Simulation summary

BLYP predicts that Hf4Zr3Mn (space group Pmm2) ([001]–[010] shear strain: +2.25%) has a magnetic moment per atom of 0.42 Bohr magnetons per atom.

RPBE predicts that AlPb2TaO6 (space group Pmm2) (remark: doubtful: it includes the strain energy of another functional's geometry) has a formation energy from the elements of -1.98 eV atom⁻¹.

PW91 gives a freestanding sheet of TaZrTiS6 a DOS within ~0.2 eV of EF of 0.455 states/eV per atom.

optB86b-vdW gives FePd3Co3Al (space group P-4m2) (remark: doubtful: it includes the strain energy of another functional's geometry) a formation energy from the elements of -0.14 eV atom⁻¹.

PBE predicts that dipotassium telluride (space group Fm-3m) has a low-frequency dielectric constant of 6.3.

HSE06@PBE gives a sheet of Tl4O3 (-2% biaxial strain in its plane) a calculated band gap of 1.42 eV.

MACE-MPA-0 (machine-learned potential) gives SnHfSiO6 (space group P2221) (ordered P2221 structure with 100% unlike-atom pairs) a Γ-point frequency of the computational cell's topmost phonon branch of 964.3 cm^-1 and an energy relative to the P2 ordering of 0.976 meV per atom.

MACE-MPA-0 (machine-learned potential) predicts that Fe3Co2Pt7 (space group P-4m2) has a bulk modulus K of 239 GPa.

LDA predicts that YAl5N6 (space group P3m1) has an average volume per atom of 11.3 Å³/atom.

Stillinger-Weber (force field) predicts that ordered Hg0.75Zn0.25S0.5Se0.5 (space group P3m1) has a lowest zone-centre optic mode frequency (negative when imaginary) of 35.13 cm^-1.

TPSS predicts that Zr2Rh4AlAs (space group R-3m) has a calculated band gap of 0.00 eV.

PBE gives Ta5VB4 (space group P-3m1) a largest on-site spin moment of 0.000 Bohr magnetons.

PET-MAD-S 1.6 (machine-learned potential) predicts that ordered In0.5Ga0.5As (space group P3m1) has a bulk modulus K of 58 GPa.

PBEsol predicts that Pt2InBi (space group Pmn21) has a formation energy from the elements of -0.31 eV atom⁻¹.

LDA predicts that La2RuBiO6 (space group Fm-3m) has a DOS within ~0.2 eV of EF of 0.461 states/eV per atom and a largest on-site spin moment of 0.480 Bohr magnetons.

MACE-MPA-0 (machine-learned potential) gives ScSbO4 (space group P-4m2) an average volume per atom of 11.0 Å³/atom.

PBE gives CoZnS2 (space group Cm) a magnetic moment per atom of 0.00 Bohr magnetons per atom.

PBE predicts that a freestanding sheet of ordered InSe0.5S0.5 (remark: without LO-TO splitting) has a highest-frequency Γ mode without LO–TO splitting of 263 cm^-1.

PBEsol gives ordered Al0.5In0.5GaO3 (space group R3) a calculated band gap of 2.62 eV.

PET-OMat-S (machine-learned potential) predicts that Fe2PtNi (space group Pmm2) has a lowest zone-centre optic mode frequency (negative when imaginary) of 72.44 cm^-1.

PBE0@PBE predicts that hexagonal diamond (carbon) (+1.6% biaxial (0001) strain at constant perpendicular cell length) has a calculated minimum direct energy gap of 6.682 eV. Measurements on unstrained C (diamond, Fd-3m) find a smallest direct gap of 7.12 eV (onset of direct absorption, natural diamond, optical absorption).

PBE+D3(BJ) gives TaMo2ReS8 (space group P3m1) a DOS within ~0.4 eV of EF of 0.368 states/eV per atom, a spin polarization near EF of 9.93 % and a largest on-site spin moment of 0.355 Bohr magnetons.

optB88-vdW gives LaBiAl2O6 (space group I-42m) ((001) in-plane biaxial strain of +1.5%) a calculated minimum direct energy gap of 2.454 eV.

PBE0 predicts that Mg2SbBr (space group R3m) has a calculated band gap of 0.97 eV.

r2SCAN predicts that rock-salt barium monoselenide (space group Fm-3m) (remark: without LO-TO splitting) has a highest-frequency Γ mode without LO–TO splitting of 107 cm^-1. Experimentally, it has a highest zone-centre phonon of 100 cm⁻¹ (infrared reflection TO mode).

SevenNet-0 (machine-learned potential) predicts that Hf6TiC7 (space group R-3m) has a formation energy from the elements of -0.97 eV atom⁻¹.

CHGNet 0.3.0 (machine-learned potential) predicts that fluorite-type strontium dichloride has an average volume per atom of 29.0 Å³/atom. When it is measured, the volume is 28.23 Å³/atom (diffraction).

LDA predicts that MnVO4 (space group P21/c) has a calculated band gap of 0.00 eV.

PBEsol gives InB3N4 (space group P3m1) a DOS within ~0.2 eV of EF of 0.163 states/eV per atom.

LDA predicts that IrCo (space group R-3m) has a DOS within ~0.4 eV of EF of 1.361 states/eV per atom and a largest on-site spin moment of 1.451 Bohr magnetons.

PBEsol predicts that Na2CdPb (space group F-43m) has a DOS within ~0.2 eV of EF of 0.218 states/eV per atom and a mean carrier speed at the Fermi energy of 6.888 10⁵ m/s.

PBE gives ordered Sn0.5Ge0.5Te (space group Pm) ((001) in-plane biaxial strain of +1%) an average volume per atom of 31.8 Å³/atom.